Computed values

## intermetallic Nb2CuRh (C2/m, no. 12)
vdW-DF3-opt2 results
calculated band gap: 0.0 eV

## LaScGe2 (lanthanum scandium germanide) (Amm2, no. 38)
r2SCAN results
density of states within about 0.2 eV of the Fermi level: 0.697 states/eV per atom
mean Fermi velocity: 3.036 10⁵ m/s
Drude plasma energy (mean over directions): 2.979 eV
resistivity times mean free path, ρλ (mean over directions): 20.22 10⁻¹⁶ Ω m²

## delafossite copper gallium oxide, at 5 GPa
r2SCAN results
remark: without LO-TO splitting
top optical phonon: 750 cm⁻¹
experiment: CuGaO2 (rhombohedral delafossite, R-3m) at ambient pressure: highest zone-centre phonon = 729 cm⁻¹ (Raman spectroscopy)

## Pd3Si2 (palladium silicide) (R-3m, no. 166)
r2SCAN+SOC results
volume: 14 Å³ per atom

## TlCdInCl6 (thallium cadmium indium chloride) (P312, no. 149)
PET-MAD-S 1.6 (machine-learned potential) results
elastic constant C44: 6.85 GPa
Poisson's ratio (Hill average): 0.344
longitudinal speed of sound in a polycrystal: 2.659 km/s
transverse speed of sound in a polycrystal: 1.298 km/s
elastic Debye temperature: 138.4 K

## Sr2NiO3 (strontium nickel oxide) (Immm, no. 71)
r2SCAN results
remark: without LO-TO splitting
top optical phonon: 553 cm⁻¹

## TiAlC2 (titanium aluminum carbide) (P-6m2, no. 187)
PBEsol results
density of states within about 0.2 eV of the Fermi level: 0.596 states/eV per atom
mean Fermi velocity: 3.529 10⁵ m/s
shear modulus (Hill average): 60.20 GPa
Young's modulus (Hill average): 162.6 GPa
Drude plasma energy (mean over directions): 4.708 eV
Drude plasma energy (in the basal plane): 3.585 eV

## SrAsH (P21/m, no. 11)
PET-OMat-S (machine-learned potential) results
volume: 23 Å³ per atom

## KHClI (Pm)
LDA results
mean electron mass: 0.35 electron masses

## Zr3Ti6CN2 (C2/m, no. 12), +1.6% biaxial strain in the (001) plane
TM results
volume: 16 Å³ per atom

## Y6In2O (yttrium indium oxide) (Fm-3m, no. 225)
r2SCAN results
remark: without LO-TO splitting
top optical phonon: 332 cm⁻¹

## intermetallic MnIr2 (Cmmm, no. 65)
OFR2 results
net moment: 0.9 μB per atom

## intermetallic NiSc (Cmcm, no. 63)
BEEF-vdW results
lowest optical phonon at the zone centre (negative if imaginary): 138.0 cm⁻¹

## Sn2S3Te (P-3m1, no. 164), -0.5% biaxial strain in the (0001) plane
SevenNet-0+D3(BJ) (machine-learned potential) results
energy relative to the unstrained cell: 0.372 meV/atom
mean in-plane stress, positive in tension: -0.503 GPa

## intermetallic Ta2Ru (P-3m1, no. 164)
RPA@r2SCAN results
energy of formation: -0.3 eV per atom

## La2RuGe (lanthanum ruthenium germanide) (Amm2, no. 38)
PBEsol results
volume: 24 Å³ per atom

## Ag2CdGeS4 (I-4), +1.5% biaxial strain in the (001) plane
PBEsol results
volume: 22 Å³ per atom

## AgPbTeF (P4/nmm, no. 129)
LDA results
remark: doubtful: it includes the strain energy of another functional's geometry
energy of formation: -1.0 eV per atom

## intermetallic Li4SrBi2 (R-3m, no. 166)
r2SCANh results
calculated smallest direct gap: 1.780 eV

## ScHfN2 (scandium hafnium nitride) (P63/mmc, no. 194)
r2SCAN results
energy of formation: -2.0 eV per atom

## intermetallic BaGa2 (I41/amd, no. 141)
PBEsol results
remark: doubtful
Drude plasma energy (mean over directions): 2.839 eV
Drude plasma energy (in the basal plane): 2.654 eV
Drude plasma energy (along c): 3.178 eV

## intermetallic Sc3IrRuTl (I4/mmm, no. 139)
r2SCAN results
density: 9.410 g/cm³
mean distance to the nearest neighbour: 2.821 Å
lattice constant a: 4.588 Å
lattice constant c: 21.21 Å
mean distance from Ru to its 8 nearest neighbours: 2.782 Å
mean distance from Ir to its 8 nearest neighbours: 2.782 Å

## In2Ga3Sb5 (indium gallium antimonide) (R3m, no. 160)
r2SCAN results
lattice constant a: 4.456 Å
lattice constant c: 54.75 Å
density: 5.542 g/cm³
mean distance to the nearest neighbour: 2.691 Å

## clinopyroxene MgGeO3 (C2/c)
r2SCAN+D3(BJ) results
remark: doubtful: it includes the strain energy of another functional's geometry
energy of formation: -2.4 eV per atom
experiment: MgGeO3 (phase not stated): formation enthalpy = -1208.3 kJ/mol (298 K)

## PoTe3Se8 (P2/m, no. 10)
rVV10 results
shear modulus (Hill average): 15.38 GPa
Young's modulus (Hill average): 40.00 GPa
highest zone-centre vibration of the computed cell: 201.2 cm⁻¹
energy of mixing from TeSe2 and PoSe2 in the R-3m structure: 1.516 meV/atom
Poisson's ratio (Hill average): 0.300

## intermetallic Mn3Pb (Fm-3m, no. 225), on the lattice of Mn3Ge
r2SCAN+rVV10 results
density of states within about 0.2 eV of the Fermi level: 0.581 states/eV per atom
mean Fermi velocity: 2.884 10⁵ m/s
spin polarisation near the Fermi level: 50.13 %
largest spin moment on one atom: 3.012 μB

## intermetallic HfMnIrRh (F-43m, no. 216)
LDA results
density of states within about 0.2 eV of the Fermi level: 0.391 states/eV per atom
mean Fermi velocity: 3.584 10⁵ m/s
spin polarisation near the Fermi level: -37.08 %
largest spin moment on one atom: 3.633 μB

## zinc-blende SnGe
PBEsol results
volume: 29 Å³ per atom

## purple plague (AuAl2) (Fm-3m, no. 225)
r2SCAN+SOC results
density of states within about 0.2 eV of the Fermi level: 0.286 states/eV per atom
mean Fermi velocity: 10.65 10⁵ m/s

## GaAl3PAs3 (Amm2)
PBEsol results
remark: without LO-TO splitting
top optical phonon: 405 cm⁻¹

## La6Sb2AsTe3 (C2/m, no. 12)
PET-MAD-S 1.6 (machine-learned potential) results
transverse speed of sound in a polycrystal: 2.129 km/s
elastic Debye temperature: 218.8 K

## AgBa2ReO6 (silver barium rhenium oxide) (Fm-3m, no. 225)
HSE06 results
density: 7.303 g/cm³
mean distance to the nearest neighbour: 2.145 Å
lattice constant a: 8.456 Å
mean distance from the Ag site to its 6 nearest neighbours: 2.357 Å